CdGeO<sub>3</sub> ilmenite; r²SCAN; ΔH<sub>f</sub> -1.63 eV per atom
2H-WSe<sub>2</sub>; HSE; theoretical band-gap energy 1.50 eV [measured: band gap 1.2 eV (layer-type)]
monoclinic CuGa<sub>15</sub>As<sub>15</sub>At [Cm]; r2SCANh; theoretical band-gap energy 0.93 eV
monoclinic As<sub>2</sub>Se<sub>3</sub> [P2<sub>1</sub>/c]; HSE06+D3; theoretical lowest direct bandgap 1.92 eV; theoretical band gap including spin-orbit coupling 1.68 eV; crystal density 5.42 g/cm3; decomposition energy (negative if stable) -35 meV per atom [measured: band gap 1.99 eV (single crystal, 10 K, electroabsorption), density 4.85 g/cm³ (monoclinic, single crystal, 293 K); As2Se3 (phase not stated): smallest direct gap 2.2 eV (single crystal, optical absorption and photoconduction)]
tetragonal Ba<sub>4</sub>Pb<sub>2</sub>CuTi<sub>4</sub>TaNb<sub>2</sub>O<sub>22</sub> [P4/mmm]; r²SCAN; ΔH<sub>f</sub> -2.92 eV per atom
MgSc2Te4 [Pnma], interstitial H; r2SCAN+rVV10, against HSE06's band edges; defect donor level below the conduction band edge 0.86 eV; acceptor ionization energy 0.55 eV; depth of the deepest CTL from the closest band edge 0.55 eV; formation energy of H_i⁺ at the VBM 1.22 eV
cubic Sr<sub>2</sub>TiGeO<sub>6</sub>(211) slab [Fm-3m]; r²SCAN; valence band maximum below the vacuum level 6.48 eV
rhombohedral CsBiO<sub>2</sub>(10-11) slab [R-3]; r2SCAN+rVV10 (remark: perhaps lowered by a distortion); E<sub>surf</sub> 0.26 J/m2